Simulation summary

With r²SCAN, we obtain for a (131)-oriented surface of Ti$_3$SnO (Cmcm) a surface energy σ of 1.4 J m-2. With r²SCAN, we obtain for BiBO$_3$ (P2$_1$3) a ΔH$_f$ of -1.9 eV/atom. With r2SCAN+rVV10, we obtain for the (102) surface of Lu5Ag2Sb (I4/mcm) a surface energy σ of 1.4 J m-2. With r²SCAN, we obtain for Pd$_2$AuGa (P4/mbm) a cell volume per atom of 15 Å3/atom. With HSE, we obtain for La$_5$Al$_3$Ti$_3$O$_{18}$ (C2/m) a calculated density of 5.97 g/cm^3 and a formation energy ΔE$_{cp}$ relative to the most competing phases of 22 meV/atom. With r2SCAN+rVV10, we obtain for Cu$_5$Al$_{25}$TeS$_{39}$ (P1) a magnetic moment of 0.0 μB/atom. Calculations on a (11$\bar{2}$0)-oriented surface of CsMo$_3$Se$_3$ (P6$_3$/m) with r2SCAN+rVV10 yield a surface energy σ of 0.4 J m-2. With r2SCAN+rVV10, we obtain for a (110)-oriented surface of Cs$_2$PdTe$_2$ (Pmmn) an E$_{vac}$ − E$_{VBM}$ of 3.3 eV. With r²SCAN, we obtain for Cu$_{21}$W$_{11}$Se$_4$S$_{40}$ (P1) (remark: the magnetic order is undecided) a largest atomic magnetic moment of 0.05 μB and a net magnetization of 0.00 T. Calculations on HfRe$_3$N$_6$ (P6$_3$/mcm) with GGA-PBEsol yield a magnetic moment of 0.0 μB/atom. Experiment gives Si3N4 (P63/m) a volume of 10.42 Å³/atom (diffraction). With GGA-PBEsol, we obtain for Si3N4 (C2/m) a cell volume per atom of 11 Å3/atom. With r2SCANh, we obtain for Ag$_8$Cu$_8$Al$_{15}$SbS$_{32}$ (P$\bar{4}$) a calculated E$_g$ of 2.1 eV. Calculations on Li$_3$BN$_2$ (P4$_2$/mnm) with DD-RSH-CAM yield a calculated E$_g$ of 5.9 eV. With GGA-PBEsol, we obtain for K$_2$Ag$_7$Cd$_8$ (P$\bar{3}$) a calculated density of 6.54 g/cm^3, a formation energy ΔE$_{cp}$ relative to the most competing phases of 43 meV/atom and a total DOS at the Fermi energy of 0.45 per eV per atom. Calculations on La$_8$PdTa$_6$WO$_{32}$ (P1) with r2SCANh yield a calculated E$_g$ of 1.9 eV. Calculations on neutral $\mathrm{V_{O}}$ in Ca$_2$WTeO$_8$ (P2/c) (at the O-rich extreme) with r²SCAN yield an energy of formation of 1.2 eV. Calculations on La5Te4 (I4/m) with r²SCAN yield a magnetic moment of 0.0 μB/atom. With r²SCAN, we obtain for a (0001)-oriented surface of Nb$_2$S$_3$ (P6$_3$22) a workfunction of 3.3 eV. With r²SCAN, we obtain for Mn$_2$Pt$_5$Cd$_3$ (P4/mmm) a calculated density of 14.68 g/cm^3, a formation energy ΔE$_{cp}$ relative to the most competing phases of 0 meV/atom, an E$_{coh}$ per atom of 4.35 eV/atom and a total DOS at the Fermi energy of 0.24 per eV per atom. With r²SCAN, we obtain for Al$_2$GeO$_5$ (C2/c) a calculated V(dE_g/dV) of -11.44 eV, a dE_g/dP of 48.8 meV per GPa and a calculated direct-gap volume deformation potential a$_V$ of -11.38 eV. Calculations on ScAu$_2$Ga (Amm2) with r²SCAN yield a ΔH$_f$ of -0.6 eV/atom. Calculations on Ti$_{15}$Sn$_4$WO$_{40}$ (P1) with r2SCANh yield a cell volume per atom of 11 Å3/atom. Calculations on a (10$\bar{1}$2)-oriented surface of CuAlHf$_2$N$_4$ (P3m1) with r²SCAN (remark: may be polar) yield a surface energy σ of 2.0 J m-2. Calculations on Cd$_5$ZnO$_6$ (C2/m) with r²SCAN yield an incompressibility of 152 GPa. Calculations on MgS (Pnma) with HSE yield a calculated E$_g$ of 4.3 eV. With r²SCAN, we obtain for Pd$_2$SbAs$_2$P (P2$_1$) a shear modulus of 56 GPa and a tensile modulus of 146 GPa. Calculations on InRe$_3$N$_6$ (P6$_3$22) with r²SCAN yield a magnetic moment of 0.0 μB/atom. Calculations on Ni$_2$Zn$_2$Ge (P$\bar{3}$m1) with r²SCAN yield an incompressibility of 139 GPa. With r2SCAN+rVV10, we obtain for K$_4$NaInS$_4$ (I222) a cell volume per atom of 29 Å3/atom. Calculations on CuMgBeAlS4 (Pc) with r²SCAN yield an electronic dielectric constant used for the polaron calculation of 5.10, a zero-frequency permittivity ε(0) used in polaron modelling of 7.5 and an average energy of the polar LO modes of 58 meV. Calculations on CaAl2ThO6 (P21/m) with r²SCAN yield a ΔH$_f$ of -3.6 eV/atom. With HSE, we obtain for La$_2$GeTe (R$\bar{3}$m) a calculated E$_g$ of 0.0 eV.